DFT results

Sc2Fe3Ir (R-3m); r2SCAN meta-GGA; incompressibility 144 GPa
VMg₄O₅ (C2/m), start: HSE06; DFT (HSE06); E_g (HSE06 starting point for G₀W₀) 3.33 eV
Ba2TeSe2 (I4/mmm); r2SCAN+rVV10; magnetic moment 0.00 μB/atom
Ba₄AsS₂(023) surface (Cmcm); r2SCAN meta-GGA; workfunction 2.13 eV
InBiBa₄O₈ (Cmmm); G₀W₀@HSE06; minimum direct G0W0 band gap (HSE06 starting point) 3.64 eV; minimum direct gap minus fundamental gap (G0W0 on HSE06) 0.35 eV
Ga₂RuHf₆ (P6̄2m); r2SCAN meta-GGA; critical strain at the ideal tensile strength 6 %; ideal strength under tension parallel to c 4.46 GPa
ThSi2-type YSi2 (I41/amd); r2SCAN meta-GGA; ρ 4.19 g/cm^3; signed distance to the hull of all other phases (positive above) 80 meV atom⁻¹; cohesive energy of the solid 5.05 eV atom⁻¹; density of states at the Fermi level 0.41 per eV per atom; vs experiment: density 4.39 g/cm³ (tetragonal, theoretical density)
Ti3MoGa2 (P-3m1), (10-10) surface; r2SCAN meta-GGA; γ_surf 2.33 J/m2
Re₂VO₉ (Cmc2₁); r2SCAN+rVV10; incompressibility 37 GPa
SrCaTi2O6 (Cmcm); r2SCAN meta-GGA; incompressibility 189 GPa
Mn₈Ba₈O₂₁ (Pm); r2SCAN meta-GGA; incompressibility 107 GPa
TiPrN₂(101) surface (Pmmn); r2SCAN meta-GGA; γ_surf 1.45 J/m2
SrBa₃Sb₂O₉ (P1̄); r2SCAN meta-GGA; volume 16.4 A^3/atom; vs experiment: volume 16.27 Å³/atom (298 K, diffraction)
zinc-blende aluminium arsenide; r2SCAN meta-GGA; formation energy per atom -0.63 eV atom⁻¹; vs experiment: formation enthalpy -116.3 kJ/mol, or -0.6027 eV/atom (298.15 K)
AgAlO₂ (silver aluminum oxide) (P6₃/mmc); r2SCAN+rVV10; ρ 6.35 g/cm^3; signed distance to the hull of all other phases (positive above) -59 meV atom⁻¹; cohesive energy of the solid 5.38 eV atom⁻¹
Pb2O3 (P21/c), (10-2) surface; r2SCAN meta-GGA; γ_surf 0.48 J/m2
cubic cadmium(II) selenide(331) surface (F4̄3m); r2SCAN+rVV10 (remark: may be polar); γ_surf 0.64 J/m2
double perovskite barium nickel tungstate; spin-polarised G₀W₀@HSE06 (with r2SCAN+U's spin-orbit coupling added); conduction band edge spin splitting (HSE06+G0W0 with SOC) 0.00 eV; QP band gap E_g (G0W0/HSE06, with SOC) 4.94 eV; offset of the lowest unoccupied d level above the conduction band edge from HSE06-based G₀W₀ including spin-orbit coupling 0.00 eV
Mg2Rh3Bi (P-3m1); r2SCAN meta-GGA (remark: the crystal is unstable); reaction energy for release of solid Mg 1.08 eV per Mg atom
B27 iron monoboride; r2SCAN meta-GGA; volume 8.1 A^3/atom; vs experiment: volume 8.23 Å³/atom (300 K, diffraction)
ZnEuSi (P6₃/mmc); r2SCAN meta-GGA; formation energy per atom -0.58 eV atom⁻¹
Zn3Ga2Te6 (C2); r2SCAN meta-GGA; magnetic moment 0.00 μB/atom
Ti₆Ge₅(101) surface (Ibam); r2SCAN meta-GGA; workfunction 4.09 eV
PtSe (P4₂/mmc); HSE06 hybrid DFT; volume 21.6 A^3/atom